Simulation summary

According to non-SCC DFTB (tight binding), cubic SiO2 (#227) has a mean atomic volume of 16 Å3/atom. Measurements on SiO2 (Fd-3m) find a volume of 15.04 Å³/atom (diffraction).